First-principles data

Within PBEsol, Ta2TiSi6 (#21) is found to have a V/N of 14.2 Å3/atom. ordered AlP0.5Sb0.5 (#166) was studied in r2SCAN, where its V/N equals 19.6 Å3/atom. SnAgAu2 (#187) was studied in PBE, where its V/N equals 20.1 Å3/atom. WS3 (#129) (P = 4 GPa) was studied in GFN1-xTB (tight binding), where its V/N equals 24.8 Å3/atom. ordered Ge2.5Sn0.5N4 (#82) was studied in PET-OMat-S (machine-learned potential), where its V/N equals 12.3 Å3/atom. As measured, GaP (F-43m) has a volume of 20.24 Å³/atom (diffraction). GaP was studied in r2SCAN, where its V/N equals 20.2 Å3/atom. ZrCu (#8) was studied in PET-MAD-S 1.6 (machine-learned potential), where its V/N equals 17.4 Å3/atom. Within LDA, Mn2AsBr (P3m1) is found to have a V/N of 20.8 Å3/atom. VCrAs2 (#164) was studied in PET-OMat-S (machine-learned potential), where its V/N equals 15.8 Å3/atom. Within MACE-MPA-0 (machine-learned potential), V4TaCN4 (#156) is found to have a V/N of 9.4 Å3/atom. When Pb (Fm-3m) is measured, the volume is 30.32 Å³/atom (diffraction). Pb (Im-3m) was studied in WC, where its V/N equals 30.9 Å3/atom. Within GFN1-xTB (tight binding), ordered BiTe0.5Se0.5 (#156) (uniaxial strain ε = +0.5% along [11-20]) is found to have a V/N of 28.8 Å3/atom. Experimentally, unstrained SiC (F-43m) has a volume of 10.35 Å³/atom (diffraction). 3C-SiC (+1.5% (110) biaxial strain) was studied in PBEsol, where its V/N equals 10.6 Å3/atom. Within PBE, AlAuK2I6 (#123) is found to have a V/N of 39.5 Å3/atom. InLiO (C2/m) was studied in PBEsol, where its V/N equals 16.3 Å3/atom. Within PET-MAD-S 1.6 (machine-learned potential), ordered Zr0.25Ti0.75N (#65) (+0.8% (001) biaxial strain) is found to have a V/N of 10.3 Å3/atom.